Computed values

Compound; Space group; experiment; Theory; Remark; Result
Ta2Co2GaSb; Pmc21; -; r2SCAN+rVV10; the magnetic order is undecided; "largest atomic moment 1.03 μB; magnetisation 0.25 T; size of the spin polarisation at Fermi level 11 %; lead of parallel spins over the best other order 2 meV per magnetic atom"
Ca12Y18ZnGe18; R-3m, No. 166; -; r2SCAN meta-GGA; the magnetic order is undecided; "largest atomic moment 0.07 μB; magnetisation 0.03 T; size of the spin polarisation at Fermi level 41 %"
InTa4Se8; R3m, No. 160; -; r2SCAN meta-GGA; the magnetic order is undecided; "largest atomic moment 0.23 μB; magnetisation 0.04 T; lead of parallel spins over the best other order 0.0 meV per magnetic atom"
Na2Li3Fe5O10; Pna21, No. 33; -; r2SCAN+U+rVV10; -; "largest atomic moment 3.70 μB; magnetisation 0.00 T; lead of parallel spins over the best other order -267 meV per magnetic atom"
TaMnSb; P4/nmm, No. 129; -; r2SCAN meta-GGA; -; "largest atomic moment 3.96 μB; magnetisation 0.00 T; size of the spin polarisation at Fermi level 0.00 %; lead of parallel spins over the best other order -101 meV per magnetic atom"
Mg2FeIr2; C2/m, No. 12; -; r2SCAN meta-GGA; -; "largest atomic moment 3.09 μB; magnetisation 0.00 T; size of the spin polarisation at Fermi level 0.00 %; lead of parallel spins over the best other order -68 meV per magnetic atom"
CaCoSi2O6; C2/c; ordered moment 3.3 μB (for Co, neutron powder diffraction); r2SCAN+U; -; "largest atomic moment 2.63 μB; magnetisation 0.00 T; lead of parallel spins over the best other order -2 meV per magnetic atom"
RuNbO4; I41md, No. 109; -; r2SCAN meta-GGA; the magnetic order is undecided; "largest atomic moment 0.59 μB; magnetisation 0.17 T; size of the spin polarisation at Fermi level 100 %; lead of parallel spins over the best other order 4 meV per magnetic atom"
Ba2NiRhP2; Cmc21; -; r2SCAN meta-GGA; the magnetic order is undecided; "largest atomic moment 0.22 μB; magnetisation 0.00 T; size of the spin polarisation at Fermi level 0.00 %; lead of parallel spins over the best other order -3 meV per magnetic atom"
MoZn4In7Sn4P15Cl; P1, No. 1; -; r2SCANh; -; "largest atomic moment 1.84 μB; magnetisation 0.00 T"
GdCu8Cd3GaGe3Te4Se12; Cm; -; r2SCAN+rVV10; the magnetic order is undecided; "largest atomic moment 6.99 μB; magnetisation 0.11 T; lead of parallel spins over the best other order -1 meV per magnetic atom"
Ba3Ni6V2O8(AsO4)4; P1, No. 1; -; r2SCAN+U; -; "largest atomic moment 1.71 μB; magnetisation 0.00 T; lead of parallel spins over the best other order -5 meV per magnetic atom"
NaCa3CoO6; C2, No. 5; -; r2SCAN meta-GGA; the magnetic order is undecided; "largest atomic moment 1.50 μB; magnetisation 0.16 T; lead of parallel spins over the best other order 1 meV per magnetic atom"
TcTe7S4O27F; P1, No. 1; -; r2SCAN+rVV10; the magnetic order is undecided; "largest atomic moment 2.21 μB; magnetisation 0.08 T; lead of parallel spins over the best other order -1 meV per magnetic atom"
NbSeS; Pnma; -; r2SCAN+rVV10; the magnetic order is undecided; "largest atomic moment 0.46 μB; magnetisation 0.15 T; size of the spin polarisation at Fermi level 68 %; lead of parallel spins over the best other order 0.0 meV per magnetic atom"
ilmenite-type MnGeO3; R-3; ordered moment 4.6 μB (for Mn, 4.2 K, time-of-flight neutron powder diffraction); HSE06 hybrid DFT; -; "largest atomic moment 4.16 μB; magnetisation 0.00 T; lead of parallel spins over the best other order -50 meV per magnetic atom"
CuAl2BO6; Pnma, No. 62; -; r2SCAN+U; -; "largest atomic moment 0.98 μB; magnetisation 0.00 T; lead of parallel spins over the best other order -39 meV per magnetic atom"
CaRhTeO6; P312, No. 149; -; r2SCAN meta-GGA; the magnetic order is undecided; "largest atomic moment 0.50 μB; magnetisation 0.10 T; lead of parallel spins over the best other order 0.0 meV per magnetic atom"
La15Ni9O32; P1, No. 1; -; r2SCAN+U; -; "largest atomic moment 1.63 μB; magnetisation 0.08 T; lead of parallel spins over the best other order -25 meV per magnetic atom"
FeSi22O44(PO4); P1; -; r2SCAN meta-GGA; the magnetic order is undecided; "largest atomic moment 3.71 μB; magnetisation 0.06 T; lead of parallel spins over the best other order 0.0 meV per magnetic atom"
GdCu3Al4O12; Im-3; -; r2SCAN+U; the magnetic order is undecided; "largest atomic moment 6.91 μB; magnetisation 0.45 T; lead of parallel spins over the best other order 0.0 meV per magnetic atom"
lambda-MnO2; -; MnO2 (P42/mnm): ordered moment 2.34 μB (for Mn); r2SCAN+U; -; "largest atomic moment 2.70 μB; lead of parallel spins over the best other order 5 meV per magnetic atom"
Au2Hf3Zr4N6; I4mm, No. 107; -; r2SCAN meta-GGA; the magnetic order is undecided; "largest atomic moment 0.40 μB; magnetisation 0.04 T; size of the spin polarisation at Fermi level 5 %; lead of parallel spins over the best other order 1 meV per magnetic atom"
Ag3In4O8; P2/m, No. 10; -; r2SCAN meta-GGA; the magnetic order is undecided; "largest atomic moment 0.06 μB; magnetisation 0.02 T; size of the spin polarisation at Fermi level 17 %; lead of parallel spins over the best other order 0.0 meV per magnetic atom"